Calculated properties

In2SbBi [P4mm], biaxially strained by +1.2% in the (110) plane by PBE+D3(BJ) → calculated band gap Eg 0.00 eV
CdCu3S2Se2 [P3m1] by PBEsol → cell volume per atom 20.1 Å3/atom
Ca2NCl [P-3m1] by LAK → cell volume per atom 19.4 Å3/atom
WP [P-6m2] by PBEsol → elastic-constant Debye temperature TD 476.1 K [measured: WP (Pnma): Debye temperature = 472 K (single crystal, calorimetric, low-temperature specific heat)]
NaMgAs [P4/nmm], [001] axis strained uniaxially by +1.5% by PBE → E_strained − E_unstrained 0.757 meV/atom, uniaxial tensile stress (negative in compression) 0.794 GPa
AlB2N2P [Cm], -1.5% uniaxial strain along [001], other dimensions held by PBE+D3(BJ) (remark: doubtful: the result may have an error that comes from the set-up or the analysis) → distance from Al to its farthest first-shell neighbor 1.861 Å
LiAgClBr [P4/mmm] by PBE → bulk modulus 35 GPa
Mg2RuRhNi4C2 [I4/mmm] by PBEsol → cell volume per atom 11.4 Å3/atom
willemite-II Si3N4, 6 GPa by GFN1-xTB (tight binding) → cell volume per atom 10.2 Å3/atom [measured: Si3N4 (P63/m) at ambient pressure: volume = 10.39 Å³/atom (150 K, diffraction)]
NbMn2 Laves phase, FM by PBEsol → density of states N(E) averaged over approximately EF ± 0.4 eV 1.486 states/eV per atom, spin polarization near the Fermi level 0.15 %, maximum local spin moment 0.434 μ_B
MoS2, sheet, -2.4% biaxial strain in its plane by WC → E_strained − E_unstrained 19.43 meV/atom, average in-plane stress σ2D (+ tensile, − compressive) -4.556 N/m
ordered Ge0.125Si0.875 [Amm2], lattice parameters set to SnSi7 values by GFN1-xTB (tight binding) → lowest zone-centre optic mode frequency (negative when imaginary) 81.66 1/cm
InGaAlSb3 [Imm2], [001] axis strained uniaxially by +0.5% by PBE+D3 → E_strained − E_unstrained 0.113 meV/atom, uniaxial tensile stress (negative in compression) 0.232 GPa
InAl2GaO6 [R3] by PBE+D3(BJ) → enthalpy of formation -2.33 eV atom⁻¹
BiSbTe3, atomically thin sheet, isotropic in-plane strain of +1.5% by PBE+D3 → E_strained − E_unstrained 3.750 meV/atom, average in-plane stress σ2D (+ tensile, − compressive) 1.181 N/m
YCrTeO6 [P-31c] by PBE+U → unit-cell parameter a 5.187 Å, c-axis lattice parameter 9.802 Å